DFT results

At the DFT-LDA level, fcc Sn shows a density of electronic states g(E) within roughly 0.2 eV on either side of the Fermi level of 0.510 states/eV per atom and an average Fermi velocity of 15.40 10⁵ m/s. At the revPBE level, cubic double perovskite TaBiBa2O6 shows a calculated E_g of 2.67 eV. In experiments on TaBiBa2O6 (R-3), the band gap is 3.2 eV (film, 40 nm, optical absorption). According to MACE-MPA-0 (machine-learned potential), ZrHfSi2 [Pmc21] has an incompressibility of 155 GPa. According to WC, Al2Ni2CoTi [Amm2, No. 38] (at 12 GPa) has a density of electronic states g(E) within roughly 0.2 eV on either side of the Fermi level of 0.618 states/eV per atom. At the GGA-PBEsol level, NiAs-type TiS (-1.5% uniaxial strain along [11-20]) shows a minimum optical phonon frequency ω_min at the Γ point (imaginary modes negative) of 254.8 cm⁻¹. At the GFN1-xTB (tight binding) level, wurtzite AlP [P63mc, No. 186] (-1% biaxial strain in the (0001) plane) shows a minimum optical phonon frequency ω_min at the Γ point (imaginary modes negative) of 92.30 cm⁻¹. According to GGA-PBEsol, LiCl [P63mc, No. 186] (+4.5% shear strain between [0001] and [11-20]) has a calculated E_g of 5.81 eV. When unstrained LiCl (phase not stated) is measured, the band gap is 9.4 eV (minimum gap). According to GGA-PBEsol, SnGeSiCO8 [Imm2, No. 44] (remark: doubtful) has a hole effective mass (harmonic mean over directions) of 3.000 m0.